Simulation summary

| formula | space group | functional | remark | static permittivity | lab value |
|---|---|---|---|---|---|
| Rb2HfF6 (rubidium hexafluorohafnate(IV)) | P-3m1, no. 164 | DFT-PBE | - | 9.6 | - |
| cubic boron antimonide | - | DFT-PBEsol | doubtful | 12.0 | - |
| BaSe2 (barium diselenide) | C2/c, no. 15 | DFT-PBE | doubtful | 13.8 | - |
| Na3Li5Se4 | P-43m | r2SCAN+D3(BJ) | - | 8.1 | - |
| Ge3N8Si2Sn | C2, no. 5 | DFT-PBEsol | - | 12.5 | - |
| B2MgO6Ti | R-3, no. 148 | DFT-PBEsol | - | 15.4 | - |
| GeTiO3 | R-3 | DFT-PBEsol | - | 28.2 | - |
| rhombohedral perovskite lanthanum aluminum oxide | - | DFT-PBEsol | - | 26.7 | static permittivity 24 (perovskite, 300 K, length-dependent impedance measurement) |
| Li4SSe | P4/mmm, no. 123 | DFT-PBE | - | 8.1 | - |
| sodium lithium aluminum oxide NaLiAl2O4 | C2221, no. 20 | DFT-PBEsol | - | 6.3 | - |
| MgCd2ZnSe4 | I-4 | r2SCAN+D3(BJ) | - | 8.8 | - |
| spinel zinc gallium oxide | - | DFT-PBEsol | - | 11.1 | static permittivity 9.8 (spinel, ceramic) |